Calculations on AlCoCuNi in Pmmm, no. 47 with DFT-HSE06 (remark: doubtful; without LO-TO splitting) yield a highest-frequency Γ mode without LO–TO splitting of 326 cm-1.
Calculations on Zn2SSe in R3m with optPBE-vdW yield a volume per atom of 22 Å^3/atom.
Calculations on LaAgZn2 in R-3m, no. 166 with DFT-PBEsol yield a ΔHf of -0.2 eV per atom.
Calculations on NbPt2S5Se in P3m1, no. 156 with rVV10 yield an elastic modulus C33 of 38.69 GPa, an elastic modulus C44 of 19.11 GPa and a ν_VRH of 0.244.
Calculations on TiIrRhCd in F-43m with r2SCAN+SOC yield a volume per atom of 15 Å^3/atom.
Calculations on YCo2Ge2 in I4/mmm, no. 139 with AM05 yield an electronic DOS in a window of about ±0.2 eV centered on the Fermi energy of 0.695 states/eV per atom.
With DFT-r2SCAN, we obtain for Mg3Hf3NiPd5 in Cmm2, no. 35 (at p = 8 GPa) a volume per atom of 16 Å^3/atom.
With r2SCAN-L, we obtain for Ge2S3Te in P3m1 (on the lattice of Hf2S3Te) an electronic DOS in a window of about ±0.2 eV centered on the Fermi energy of 0.333 states/eV per atom.
Calculations on TaAsO5 in P4/nmm, no. 129 with MACE-MPA-0 (machine-learned potential) yield a ΔHf of -2.2 eV per atom.
With revPBE0, we obtain for MgZnCuInS4 in I-4, no. 82 ([001]–[110] shear strain: +6.75%) a computed minimum direct band gap of 2.863 eV.
With LAK, we obtain for rhombohedral LaFeO3 a maximum spin magnetic moment on a single atom of 4.198 Bohr magnetons. Measurements on LaFeO3 (orthorhombic perovskite, Pnma) find an ordered moment of 3.9 μB (for Fe).
With DFT-PBEsol, we obtain for Si4C3Ge in P-43m, no. 215 (-3% (001) biaxial strain) an energy relative to the unstrained structure of 22.26 meV atom⁻¹ and an average in-plane stress (tensile positive) of -9.795 GPa.
With DD-RSH-CAM, we obtain for monoclinic Ga2Se3 a computed minimum direct band gap of 2.426 eV. In experiments on Ga2Se3 (Cc), the band gap is 1.98 eV (β, 300 K, electrical).
With OFR2, we obtain for AgAuInAlS2Se2 in C2, no. 5 (remark: doubtful: the cell and its end members may not have kept one structure) a formation energy referenced to the C2 phases of Au2InAlS2Se2 and Ag2InAlS2Se2 of 8.889 meV atom⁻¹.
Calculations on BaCaAu4Si4 in Cmmm, no. 65 with DFT-r2SCAN yield an electronic DOS in a window of about ±0.4 eV centered on the Fermi energy of 0.324 states/eV per atom, a highest Gamma-point phonon wavenumber of the calculated cell of 390.2 cm-1 and a formation energy referenced to the I4/mmm phases of CaAu2Si2 and BaAu2Si2 of 15.45 meV atom⁻¹.
With r2SCAN+D3(BJ)-ATM, we obtain for Nb2SiP in P4mm, no. 99 a ρ0λ within the basal plane of 10.41 10⁻¹⁶ Ω m² and a ρλ figure of merit for c-axis transport of 44.03 10⁻¹⁶ Ω m².